Calculated properties

Compound  Symmetry  System  measured  Functional  Remark  Result
rhombohedral B<sub>5</sub>P<sub>3</sub>As<sub>2</sub>  R3m  under biaxial strain of +2% in the (0001) plane  -  MACE-MPA-0 (machine-learned potential)  -  elastic strain energy 11.33 meV per atom; average in-plane stress (tensile positive) 7.001 GPa
orthorhombic barium hafnium titanium oxide (Ba<sub>2</sub>HfTiO<sub>6</sub>)  Pmm2  -  BaHf0.5Ti0.5O3 (alloy, amorphous): optical gap 4.6 eV (film, direct allowed transition fit, spectroscopic ellipsometry)  DFT (LDA)  -  calculated electronic band gap 2.27 eV
hexagonal Ru<sub>6</sub>Ge<sub>2</sub>Si  P-6  under biaxial strain of -0.5% in the (0001) plane  -  PET-OMAD-S (machine-learned potential)  -  volume per atom 13.7 A^3/atom
ThCu2Si2  P4/nmm  -  -  PET-MAD-S 1.6 (machine-learned potential)  -  bulk modulus 118 GPa
tantalum molybdenum sulfide (TaMoS<sub>4</sub>)  -  2D slab, biaxial strain ε<sub>∥</sub> = -0.8%  -  WC  -  electronic DOS in a window of about ±0.2 eV centered on the Fermi energy 0.452 states/eV per atom
orthorhombic titanium orthosilicate (TiSiO<sub>4</sub>)  Cmmm  -  -  DFT-PBE  -  reciprocal of the direction-averaged inverse hole effective mass 1.884 mₑ; shear modulus (VRH average) 144.5 GPa; polycrystalline Young's modulus (Hill) 359.9 GPa; Poisson's ratio (Voigt–Reuss–Hill average) 0.245; polycrystalline longitudinal sound velocity 10.17 km s⁻¹
tetragonal zirconium hafnium oxide (ZrHfO<sub>4</sub>)  I-4m2  under biaxial strain of +1.5% in the (001) plane  -  optB88-vdW  -  reciprocal of the direction-averaged inverse hole effective mass 2.134 mₑ
Tl2Te5  I4/m  -  -  PET-OMat-S (machine-learned potential)  -  lowest zone-centre optic mode frequency (negative when imaginary) 20.04 cm-1
tetragonal lead zirconium hafnium oxide (Pb<sub>2</sub>ZrHfO<sub>6</sub>)  P4mm  -  -  MACE-MPA-0 (machine-learned potential)  without LO-TO splitting  ω<sub>max</sub>(Γ) 736 cm-1
LaIr3  R-3m  -  -  vdW-DF-cx  -  volume per atom 18.3 A^3/atom
InGaScAlO6  Cm  +2.4% biaxial strain in the (001) plane  -  DFT-PBEsol  -  longest O–neighbour distance in the first coordination sphere 2.103 angstrom; strain perpendicular to the (001) plane -1.439 %
cubic Rh-Ru-Zn compound RhRuZn<sub>2</sub>  Fm-3m  -  -  MACE-MPA-0 (machine-learned potential)  -  E<sub>form</sub> -0.10 eV atom⁻¹
InBSb2  R3m  -  -  PET-OMAD-S (machine-learned potential)  -  shear modulus (VRH average) 22.60 GPa; polycrystalline Young's modulus (Hill) 59.75 GPa; C<sub>11</sub> 71.88 GPa; C<sub>12</sub> 33.01 GPa; C<sub>13</sub> 48.39 GPa; C<sub>33</sub> 131.4 GPa
ilmenite-type zinc metagermanate  R-3  -  a = 4.957, c = 13.86 Å (ilmenite type, high-pressure phase)  DFT-PBE  -  a-axis lattice constant 5.045 angstrom; c-axis length 14.08 angstrom; D<sub>calc</sub> 5.970 g/cm^3; ⟨d<sub>NN</sub>⟩ 1.926 angstrom
cubic V-W-Nb compound V<sub>2</sub>WNb  Fm-3m  -  -  PET-OMat-S (machine-learned potential)  -  bulk modulus 196 GPa
hexagonal molybdenum phosphide (MoP)  P6<sub>3</sub>/mmc  -  MoP (P-6m2): volume 14.35 Å³/atom (diffraction)  MACE-MPA-0 (machine-learned potential)  -  volume per atom 14.2 A^3/atom